DFT results

Q: What does non-SCC DFTB (tight binding) give for beta-SiC?
A: The cell volume per atom is 10.5 A^3/atom.
Experiment gives it a volume of 10.35 Å³/atom (diffraction).

Q: What does PBEsol give for NaLaTi2O6 (I-42m) (-0.75% uniaxial strain along [001])?
A: The cell volume per atom is 11.4 A^3/atom.

Q: What does vdW-DF-cx give for PtS2 (P-3m1)?
A: The cell volume per atom is 17.5 A^3/atom.
In experiments on it, the volume is 18.26 Å³/atom (diffraction).

Q: What does PBEsol give for B20 CrSi (+2% biaxial strain in the (001) plane)?
A: The cell volume per atom is 12.1 A^3/atom.
Measurements on unstrained CrSi (P213) find a volume of 12.33 Å³/atom (diffraction).

Q: What does LDA give for Ta2WOs (Fm-3m)?
A: The cell volume per atom is 15.8 A^3/atom.

Task: estimate the PBEsol result for C5SnN8 (I-4) (at 9 GPa).
Answer: cell volume per atom 8.2 A^3/atom

Q: What does PBEsol+D3 give for α-LiAlO2 (R-3m) (-2.4% biaxial strain in the (0001) plane)?
A: The cell volume per atom is 7.6 A^3/atom.
In experiments on unstrained LiAlO2 (P41212), the volume is 10.52 Å³/atom (diffraction).

Q: What does PBE+U give for Eu4PrB3O10 (Cm)?
A: The cell volume per atom is 14.8 A^3/atom.

Task: estimate the EAM (force field) result for TiCoAgAl (P4mm) (remark: doubtful: it relaxed to a cell whose proportions differ from the given one's by over 8%).
Answer: cell volume per atom 15.7 A^3/atom

Task: estimate the PET-OMat-S (machine-learned potential) result for ordered Ge1.5Si1.5N4 (C2) (-1.5% uniaxial strain along [001]).
Answer: cell volume per atom 10.6 A^3/atom

Task: estimate the PBE result for PdPtSbPb (P3m1).
Answer: cell volume per atom 22.5 A^3/atom

Q: What does PBEsol give for Ga2NSb (P3m1)?
A: The cell volume per atom is 18.6 A^3/atom.

Task: estimate the r2SCAN result for InGa2P3 (P3m1).
Answer: cell volume per atom 22.0 A^3/atom

Q: What does EAM (force field) give for γ-TiCu (P4/nmm) (+1% biaxial strain in the (100) plane)?
A: The cell volume per atom is 14.9 A^3/atom.
Experiment gives unstrained TiCu (P4/nmm) a volume of 14.22 Å³/atom (diffraction).

Q: What does r2SCAN+D3(BJ) give for Mg2SSe (P3m1) (at 2 GPa)?
A: The cell volume per atom is 23.3 A^3/atom.

Q: What does PBEsol give for Pd2GeIn (C222)?
A: The cell volume per atom is 17.0 A^3/atom.

Task: estimate the PET-MAD-S 1.6 (machine-learned potential) result for ordered Hf0.75Zr0.25O2 (I-42m) (+2% uniaxial strain along [001]).
Answer: cell volume per atom 11.3 A^3/atom

Q: What does PBE give for SiSn (P-3m1)?
A: The cell volume per atom is 27.5 A^3/atom.

Q: What does PET-OMat-S (machine-learned potential) give for CuInSe2 (P-4m2)?
A: The cell volume per atom is 25.4 A^3/atom.
When CuInSe2 (I-42d) is measured, the volume is 24.26 Å³/atom (diffraction).

Q: What does MACE-MPA-0+D3(BJ) (machine-learned potential) give for ZnWO4 (F-43m)?
A: The cell volume per atom is 27.0 A^3/atom.
When ZnWO4 (P2/c) is measured, the volume is 11.03 Å³/atom (diffraction).

Q: What does PBE+U give for Cu2CrSiO5 (P4/nmm)?
A: The cell volume per atom is 10.7 A^3/atom.

Q: What does MACE-MPA-0 (machine-learned potential) give for Ru2PtPdSi4 (Pm)?
A: The cell volume per atom is 14.4 A^3/atom.

Task: estimate the PBE result for Sc5Ni15B (P4/mmm).
Answer: cell volume per atom 12.5 A^3/atom

Q: What does PBEsol give for Pb2ZrTiO6 (P4mm) (-2.4% biaxial strain in the (110) plane)?
A: The cell volume per atom is 13.1 A^3/atom.